First-principles data

[DFT-HSE06] HgSb2SeSCl2 (Cm), +1% biaxial strain in the (100) plane: a = 15.01 Å, b lattice parameter = 3.961 Å, cell length c = 7.774 Å, theoretical density = 4.729 g/cm3, mean nearest-neighbor separation = 2.747 Å, shortest center-to-vertex distance in the Hg coordination polyhedron = 3.567 Å
[r2SCAN+rVV10] Sn3Si3C4Ge2 (P3m1), at 2 GPa: a = 3.338 Å, cell length c = 20.34 Å, theoretical density = 5.361 g/cm3, mean nearest-neighbor separation = 2.056 Å, shortest center-to-vertex distance in the Sn coordination polyhedron = 2.078 Å, d_max from Sn to its first coordination shell = 2.252 Å
[DFT-PBEsol] Ba2ScTaO6 (P4/mmm), -1% uniaxial strain along [001]: a = 4.093 Å, cell length c = 8.195 Å, theoretical density = 7.215 g/cm3, mean nearest-neighbor separation = 2.160 Å, shortest center-to-vertex distance in the O coordination polyhedron = 1.939 Å, d_max from O to its first coordination shell = 2.159 Å
[DFT-r2SCAN] BaSrScNbO6 (R3): a = 5.781 Å, cell length c = 14.13 Å, theoretical density = 5.590 g/cm3, mean nearest-neighbor separation = 2.148 Å
[DFT-r2SCAN] In5GaAlN7 (R3m), -0.5% uniaxial strain along [0001]: a = 3.194 Å, cell length c = 54.82 Å, theoretical density = 7.907 g/cm3, mean nearest-neighbor separation = 2.237 Å, shortest center-to-vertex distance in the In coordination polyhedron = 2.293 Å, d_max from In to its first coordination shell = 2.322 Å
[r2SCAN+rVV10] β-SnSe, +1% uniaxial strain along [001]: a = 4.230 Å, b lattice parameter = 11.80 Å, cell length c = 4.275 Å, theoretical density = 6.152 g/cm3, mean nearest-neighbor separation = 2.704 Å, shortest center-to-vertex distance in the Se coordination polyhedron = 2.704 Å; vs observed: unstrained SnSe (Pnma): density 6.18 g/cm³ (theoretical (fully dense) density)
[HSE06+D3] C6Al2Cl10N2S4 (P-1), -2% uniaxial strain along [001]: a = 7.347 Å, b lattice parameter = 7.285 Å, cell length c = 11.10 Å, theoretical density = 1.910 g/cm3, mean nearest-neighbor separation = 1.757 Å, shortest center-to-vertex distance in the S coordination polyhedron = 1.544 Å; vs observed: C6Al2Cl10N2S4 (P-1): a = 7.202, b = 7.229, c = 11.284 Å (293 K, X-ray diffraction, on the paper's own axes)
[DFT-r2SCAN] Cu2CdSnSeTe3 (Cm): a = 8.697 Å, b lattice parameter = 8.716 Å, cell length c = 7.447 Å, theoretical density = 5.914 g/cm3, mean nearest-neighbor separation = 2.546 Å